Calculated properties

crystal  symmetry  functional  cell volume per atom [A^3/atom]  observed
B3C10N3  Cm  r2SCAN  9.3  -
As$_7$TeO$_{20}$  C2, no. 5  r2SCAN  13.1  -
GeNb$_2$O$_5$  P-1, no. 2  r2SCAN  11.7  -
copper cobalt fluoride CuCoF$_3$  P-1, no. 2  r²SCAN+U  11.6  -
Cu$_2$GeTeSe$_2$  Imm2, no. 44  r2SCAN  23.3  -
zinc hafnium oxide Zn$_2$HfO$_4$  Pc, no. 7  r2SCAN  11.4  -
SrCo$_2$GeO$_6$  R-3, no. 148  r²SCAN+U  12.2  -
Ag2Be2SnS5  P2/m  r²SCAN+rVV10  18.1  -
Sr3VSb3  Cmce  HSE06  34.8  -
AgOF  P-1, no. 2  r2SCAN  14.9  -
cobalt molybdenum telluride CoMo$_6$Te$_6$  C2/m, no. 12  r²SCAN+rVV10  24.2  -
MgTa  Pm-3m  r2SCAN  18.3  -
copper palladium telluride Cu$_2$Pd$_3$Te$_4$  R-3m, no. 166  r²SCAN+rVV10  20.7  -
Mn2BiSb  Pnma  r2SCAN  23.0  -
thallium tin tantalum oxide Tl$_2$Sn$_2$TaO$_5$  Pc, no. 7  r2SCAN  17.8  -
B$_4$C  Cm, no. 8  r2SCAN  7.2  -
Sr$_2$GeO$_3$  P6$_3$cm, no. 185  r2SCAN  16.2  -
Sc2InGa  Fm-3m  r2SCAN  20.6  -
Cs2Ag2HgAs2  C2/m  r²SCAN+rVV10  38.6  -
GeBN$_2$Cl  Cmcm, no. 63  r²SCAN+rVV10  17.9  -
CaCuMgVSe$_4$  P1, no. 1  r2SCAN  21.3  -
iron fluoride FeF$_3$  P2$_1$/m, no. 11  r²SCAN+U  14.1  FeF3 (R-3c): volume 12.98 Å³/atom (diffraction)
niobium ruthenium tungsten telluride NbRuWTe$_6$  Cm, no. 8  r²SCAN+rVV10  26.6  -
ScNiBe2  R-3m  r2SCAN  12.0  -
Li$_3$YCo$_2$Zr$_2$N$_6$  Cm, no. 8  r2SCAN  11.1  -
FeBSe$_3$  C2/m, no. 12  r²SCAN+rVV10  18.2  -
Nb$_2$SeO$_6$  P1, no. 1  r²SCAN+rVV10  13.7  -
strontium tin germanide Sr$_5$Sn$_2$Ge  I4/mcm, no. 140  r2SCAN  35.3  -
niobium gallium boride NbGa$_3$B$_2$  P-1, no. 2  r2SCAN  14.4  -
palladium zirconium fluoride PdZrF$_8$  P-1, no. 2  r²SCAN+rVV10  12.6  -
CrZrSe$_3$F  C2/m, no. 12  r²SCAN+rVV10  21.0  -
MoS2  I-42d  r²SCAN+D4  24.1  MoS2 (R3m): volume 17.73 Å³/atom (diffraction)